DFT results

hexagonal boron nitride, uniaxially strained by -0.5% along [112̄0] by EV93 => calculated minimum direct energy gap 4.893 eV [lab value: BN (hexagonal (layered), P63/mmc): smallest direct gap = 6.42 eV (film, 300 K, photocurrent excitation spectroscopy)]
ordered HfSe₀.₅S₁.₅ (P3̄m1) by r2SCAN+D3(BJ) => heat of formation -1.8 eV per atom
Sn₂Pb₃CdS₆ (Pm), under an applied pressure of 6 GPa by SevenNet-0 (machine-learned potential) (remark: without LO-TO splitting) => highest Γ-point phonon frequency 256 cm-1
Cu₂AgMg₃ (P3̄m1) by HSE06 => electronic density of states near the Fermi level (within about 0.2 eV) 0.258 states/eV per atom
CuPtPd₂ (P4/mmm), cell parameters taken from Pd₂PtAu by N12 => electronic density of states near the Fermi level (within about 0.2 eV) 1.552 states/eV per atom, mean magnitude of the group velocity on the Fermi surface 2.362 10⁵ m/s
ZnPtBa (P6₃/mmc) by HSE06 => calculated band-gap energy 0.0 eV
ZnPt₂Ir (P4/mmm) by PBEsol => minimum optical phonon frequency ω_min at the Γ point (imaginary modes negative) 104.6 cm-1, phonon-limited basal-plane resistivity at 300 K 13.05 micro-ohm cm, phonon-limited electrical resistivity ρc at 300 K 13.00 micro-ohm cm, total EPC strength λ 0.435, electronic MFP λe (T = 300 K) 6.408 nm
IrRhCdGa (F-43m) by r2SCAN => minimum optical phonon frequency ω_min at the Γ point (imaginary modes negative) 143.8 cm-1